Computed values

With HSE06+D3, we obtain for C2H6N4Se2 (P2_1/c, monoclinic) (at 3 GPa) a calculated E_gap of 1.9 eV.
With HSE06, we obtain for La2Ni2O5 (C2/c, monoclinic) (at 4 GPa) a calculated E_gap of 2.1 eV.
With HSE06, we obtain for Ga2AlN3 (P3m1) (+2% biaxial strain in the (0001) plane) a calculated E_gap of 3.6 eV. Experimentally, Ga2AlN3 (alloy, P63mc) has a band gap of 4.09 eV (film, photoluminescence peak).
With HSE12s, we obtain for C6H2Br2N2O (P2_12_12_1, orthorhombic) a calculated E_gap of 2.7 eV.
Calculations on N2O2Pt (R-3m, rhombohedral) with r2SCAN+rVV10 yield a calculated E_gap of 1.9 eV.
With rMS-RPBEl, we obtain for Pt5NiPdSi2 (I-4m2) (+0.5% biaxial strain in the (001) plane) a calculated E_gap of 0.0 eV.
Calculations on PtS8Ti3 (R-3m, rhombohedral) (+1.5% (0001) biaxial strain) with HSE06+D3 yield a calculated E_gap of 1.0 eV.
With HSE06, we obtain for In2KO2Tl (Cm, monoclinic) (at 4 GPa) a calculated E_gap of 0.0 eV.
With HSE06, we obtain for CoMnV6 (Cmmm, orthorhombic) (+1.5% (010) biaxial strain) a calculated E_gap of 0.0 eV.
With r²SCAN, we obtain for CoGe3Hf2Pd3 (Amm2, orthorhombic) (in the Ti2CoPd3Ge3 lattice) a calculated E_gap of 0.0 eV.
Calculations on W3Se4 (R-3) with GFN1-xTB (tight binding) yield a calculated E_gap of 0.0 eV.
Calculations on Fe2Ge2Zr (I4/mmm, tetragonal) with LDA yield a calculated E_gap of 0.0 eV.